Computed values

GGA-PBE predicts that GaTaO₄ (space group I4₁/amd) has an atomic volume of 11.4 Å3/atom.

r²SCAN gives NaCl-type ScS an atomic volume of 17.7 Å3/atom. Experimentally, ScS (Fm-3m) has a volume of 17.23 Å³/atom (diffraction).

CHGNet 0.3.0 (machine-learned potential) predicts that Sr₂ZrTiO₆ (space group Amm2) has an atomic volume of 13.8 Å3/atom.

PBE+D4 predicts that Al₂SeS (space group P-6m2) has an atomic volume of 22.9 Å3/atom.

GGA-PBEsol gives SnAsF (space group F-43m) (pressure: 1.5 GPa) an atomic volume of 18.9 Å3/atom.

rigid-ion Morse (force field) gives MnO (space group R-3m) (remark: doubtful) an atomic volume of 10.9 Å3/atom. Measurements on MnO (Fm-3m) find a volume of 10.97 Å³/atom (diffraction).

rVV10 gives YPbPI2 (space group P-6m2) (at 6 GPa) an atomic volume of 34.9 Å3/atom.

GGA-PBEsol predicts that Ni₃Fe (space group R-3m) has an atomic volume of 10.6 Å3/atom. Experiment gives Ni3Fe (Pm-3m) a volume of 11.14 Å³/atom (diffraction).

LDA gives rock-salt InN (space group Fm-3m) an atomic volume of 12.3 Å3/atom. In the lab, InN (P63mc) shows a volume of 15.39 Å³/atom (diffraction).

SevenNet-l3i5 (machine-learned potential) gives Ta₃NbC₄ (space group Pm-3m) (+1.6% (001) biaxial strain) an atomic volume of 11.6 Å3/atom.

GGA-PBE predicts that TiWRuPt (space group P4mm) has an atomic volume of 15.6 Å3/atom.

PET-MAD-S 1.6 (machine-learned potential) gives CsSrBrCl₂ (space group P4/mmm) an atomic volume of 38.4 Å3/atom.